The (010) surface of AgCd2GaSe4 (Cm) (8.4 Å film) was studied in DFT-r2SCAN, where its electron affinity equals 4.2 eV. Within DFT-PBEsol, I incorporated on the S sublattice (I_S) (site 3 of 3) in Cu2S4SnZn (Pmn21) (substitution level 1/16) is found to have a substitution energy of 1.1 eV. Within DFT-r2SCAN, a (100)-oriented surface of CoSb2Y (P4/nmm) (thickness t = 8.5 Å) is found to have a mean distance to the nearest neighbour of 2.675 Å, a distance between the film's outermost nuclei of 7.180 Å and a shortest distance between two atoms of 2.463 Å. Se incorporated on the B sublattice (Se_B) in BCuS2 (I-42d) (substitution level 1/10) was studied in DFT-HSE06, where its theoretical widest gap near the Fermi level equals 0.912 eV, its theoretical gap between filled and empty levels equals 0.681 eV, its net spin moment of the cell equals 1 μB and its largest spin moment on one atom equals 0.228 μB. Measurements on BCuS2 (I-42d) find an optical gap of 3.61 eV (at an unstated temperature, by diffuse reflectance, on a powder). Within AM05, PbS5Sn4 (I4) is found to have a hole mass (harmonic mean over directions) of 0.251 m_e. Within PBE0, Na3Fe3Se6HO23 (P1) is found to have a theoretical widest gap near the Fermi level of 1.901 eV, a theoretical gap between filled and empty levels of 1.037 eV and a largest spin moment on one atom of 4.175 μB. Within DFT-r2SCAN, a (0001)-oriented surface of InNi3 (P63/mmc) (thickness t = 4.2 Å) is found to have a mean distance to the nearest neighbour of 2.464 Å, a distance between the film's outermost nuclei of 2.801 Å and a shortest distance between two atoms of 2.389 Å. Within DFT (LDA), a (11-20)-oriented surface of GeNTi2 (R-3m) (thickness t = 6.0 Å) is found to have a density of states within about 0.2 eV of the Fermi level of 0.694 states/eV per atom.